Simulation summary

* RbSr$_{10}$SnSb$_9$ (rubidium strontium tin antimonide) [Iba2]: r2SCANh volume 35.1 Å3/atom
* Pb$_2$Ta$_2$O$_7$ (lead tantalum oxide) [Cmc2$_1$], temperature: 300: r2SCAN phonon thermal conductivity κ$_{ph}$ in the direction where it is highest, from the Boltzmann equation with r2SCAN at 300 K 2.85 W m⁻¹ K⁻¹, isotope-pure κ$_{ph}$ at T = 300 K, averaged over directions (BTE, r2SCAN) 1.85 W m⁻¹ K⁻¹, four-phonon contribution to the total scattering rate of heat-carrying phonons at 300 K (BTE, r2SCAN) 12.4 %, phonon mean free path at 50% cumulative lattice thermal conductivity at 300 K (BTE, r2SCAN) 3.3 nm, BTE-calculated LTC along the a axis at 300 K using r2SCAN 2.85 W m⁻¹ K⁻¹, κ$_L$ along b at 300 K (r2SCAN, phonon BTE) 1.30 W m⁻¹ K⁻¹
* V$_2$CrFe intermetallic [Fm$\bar{3}$m], (331) surface, without spin polarization: PBEsol specific surface energy 3.57 J/m²
* NdNbO$_4$ (neodymium niobium oxide) [P2/c]: r2SCANh volume 13.2 Å3/atom [measured: NdNbO4 (C2/c): volume 13.14 Å³/atom (diffraction)]
* Ga2Al3SeI9 [P1]: r2SCAN G-modulus 2 GPa, modulus of elasticity in tension 6 GPa
* TlHg3Cd3GeAs3S12 [R3], (10-11) surface: r2SCAN+rVV10 specific surface energy 0.49 J/m²
* TaNiB$_2$ (tantalum nickel boride) [Pnma]: PBEsol magnetic moment per atom 0.00 μ_B/atom
* BiTa$_3$O$_{10}$ (bismuth tantalum oxide) [Pmm2]: r2SCAN, without spin-orbit coupling, over all directions electron effective mass m* 0.79 mₑ
* SrB$_2$O$_4$ [Pccn]: r2SCAN ε(0) 6.5
* AuCuSiTe$_3$ [Cc]: r2SCAN density 6.71 g/cm^3, decomposition energy (negative if stable) 60 meV per atom, E$_{coh}$ 3.19 eV/atom
* SrHf$_2$N$_3$ (strontium hafnium nitride) [P$\bar{3}$m1]: r2SCAN smallest principal plasma frequency ħω_p 4.21 eV, second-largest principal plasma energy ħω_p as a fraction of the largest 1, α$_{sol}$ (flat surface) 48 %, luminous transmittance in daylight (10 nm film) 90 %, −ε$_1$/ε$_2$ at 633 nm 0.14, reflectance (633 nm) 26 %
* Al$_2$Ta$_6$O$_{11}$ (aluminum tantalum oxide) [P$\bar{3}$m1]: r2SCAN fully quasi-harmonic mean linear thermal expansivity at T = 300 K computed with r2SCAN 4.0 ×10⁻⁶ K⁻¹, fraction of the positive contribution to thermal expansion canceled by modes with negative Grüneisen parameters at 300 K (r2SCAN) 2 %